Simulation summary

In experiments on Y2SiO5 (C2/c), the optical gap is 6.69 eV (8 K). With CAM-B3LYP, we obtain for X2-yttrium orthosilicate (C2/c) a calculated bandgap energy of 9.69 eV.

With DFT (PBEsol), we obtain for ZrAl2O5 (Cmcm) a crystal density of 4.201 g/cm³, a mean nearest-neighbour distance of 1.887 Å, a lattice parameter a of 3.646 Å, a cell parameter along the b axis of 9.553 Å, a unit-cell edge length c of 10.22 Å and a ⟨d⟩ from the Zr site to its 6 NNs of 2.091 Å.

Calculations on FeCo7 (Pmmm) with PET-OMat-S (machine-learned potential) yield a θD^el of 467.0 K.

Calculations on SeO2 (Pmc21) (+1.5% biaxial strain in the (100) plane, other dimensions held) with HSE06+D3 yield a calculated bandgap energy of 5.20 eV.

With HSE06+D3, we obtain for Ga8Se5S3 (P3m1) (at 2 GPa) a volume change of -6.859 %.

With PET-MAD-S 1.6 (machine-learned potential), we obtain for AgW2Ta (Fm-3m) a formation energy of 0.72 eV atom⁻¹.

Calculations on CrZrSb (Pnma) with r2SCAN+rVV10 yield a largest single-site spin moment (m_max) of 3.399 μB.

Measurements on unstrained Bi2Se2Te (R-3m) find a volume of 29.43 Å³/atom (diffraction). With r2SCAN+D3(BJ), we obtain for tetradymite-type Bi2Se2Te ((11-20) plane strained biaxially by +3%) a V/N of 32.2 Å³ per atom.